1. potassium lead tin oxide K<sub>2</sub>PbSnO<sub>3</sub> in No. 5, under biaxial strain of -1% in the (001) plane: SevenNet-l3i5 (machine-learned potential) atomic volume 22 Å^3/atom
2. IGZO in No. 160, under uniaxial strain of -2% in the [11-20] direction: DFT (PBEsol) (remark: doubtful) direction-averaged hole mass m<sub>h</sub> (harmonic mean) 0.999 m_e
3. potassium scandium titanium oxide KScTi<sub>2</sub>O<sub>6</sub> in No. 225: DFT (PBE) (remark: without LO-TO splitting) highest Γ-point phonon frequency 860 1/cm
4. C15 SrIr<sub>2</sub>, under biaxial strain of -1% in the (001) plane: MACE-MPA-0 (machine-learned potential) energy difference ΔE with respect to the unstrained lattice 2.687 meV per atom, average in-plane normal stress (+ tensile, − compressive) -2.252 GPa
5. brannerite-type zinc metavanadate in No. 12, 8 GPa: HSE06 hybrid DFT calculated E<sub>g</sub>^dir 3.503 eV [measured: ZnV2O6 (C2/m) at ambient pressure: smallest direct gap 2.6 eV (powder, diffuse reflectance)]
6. SnHf2SiO8 in Cmm2, on the lattice of SnGe2SiO8: DFT (PBE) calculated E<sub>g</sub>^dir 3.693 eV
7. 2H-Si<sub>0.5</sub>Ge<sub>0.5</sub>: revPBE (remark: doubtful: it includes the strain energy of another functional's geometry) energy relative to the Imm2 phase 21.01 meV per atom
8. YAlN2 in R-3m: DFT (PBEsol) formation energy from the elements -1.4 eV/atom